Calculated properties

Co3AgCu4 (space group Pmm2), at the lattice parameters of Pt3AgCu4 by HSE06 hybrid DFT -> mean density of states in a window of roughly ±0.2 eV centred on EF 0.273 states/eV per atom, degree of spin polarisation around EF -14.34 %, maximum local spin moment 2.088 μB
TaSn3S8 (space group P-3m1), -0.5% biaxial strain in the (0001) plane by OFR2 -> mean density of states in a window of roughly ±0.4 eV centred on EF 0.175 states/eV per atom
CaPdCuGa2 (space group I-4m2), at 2.5 GPa by DFT (PBEsol) (remark: doubtful: it relaxed to a cell whose proportions differ from the given one's by over 8%) -> cell volume per atom 17 Å^3/atom
SnGeSeTe (space group R3m), biaxially strained by -1% in the (10-10) plane by HSE06 hybrid DFT -> calculated band gap Eg 0.5 eV
Sc2W2BC2 (space group P1) by HSE06 hybrid DFT -> calculated band gap Eg 0.0 eV
Ni9ZnSn2 (space group P4/mmm) by PET-OMat-S (machine-learned potential) -> elastic modulus C44 97.60 GPa, ν (Hill average) 0.317, polycrystalline longitudinal sound velocity 5.302 km s⁻¹, polycrystalline transverse sound velocity 2.747 km s⁻¹, θD from the mean sound velocity 395.5 K
Ba3Ga2O6 (space group R-3c) by SevenNet-0+D3(BJ) (machine-learned potential) -> elastic modulus C44 13.75 GPa, ν (Hill average) 0.328, polycrystalline longitudinal sound velocity 3.933 km s⁻¹, polycrystalline transverse sound velocity 1.991 km s⁻¹, θD from the mean sound velocity 252.3 K
MgHg2S3 (space group Cc), +2.4% uniaxial strain along [010], other dimensions held by HSE06 hybrid DFT -> calculated lowest direct bandgap 1.554 eV, strain energy 3.916 meV/atom, tension-positive uniaxial stress 2.098 GPa
K2PtBr6 (space group P4/mnc) by DFT (PBEsol) -> cell volume per atom 30 Å^3/atom [expt.: K2PtBr6 (Fm-3m): volume = 30.80 Å³/atom (diffraction)]
Hf2SnSe3Te3 (space group P3m1) by MS1 (remark: doubtful: it includes the strain energy of another functional's geometry) -> formation energy from the elements -0.8 eV per atom
NbSnPtS6 (space group P3m1), pressurized to 4 GPa by r2SCAN+rVV10 -> relative volume variation -8.043 %
SrCa3Ag4 (space group P3m1) by r2SCAN meta-GGA -> formation energy from the elements -0.2 eV per atom
Mg2ZrTiIr2Zn2 (space group P-4m2) by r2SCAN meta-GGA -> formation energy from the elements -0.5 eV per atom
triclinic tetrathiafulvalene (C6H4S4) by HSE12 -> calculated band gap Eg 3.0 eV
FeRu3 (space group Pmm2) by HSE06 hybrid DFT (remark: doubtful: it includes the strain energy of another functional's geometry) -> formation energy from the elements 0.5 eV per atom
monoclinic ZnWO4, biaxially strained by -2% in the (010) plane by DFT (PBEsol) -> cell volume per atom 11 Å^3/atom [expt.: unstrained ZnWO4 (P2/c): volume = 11.07 Å³/atom (293 K, diffraction)]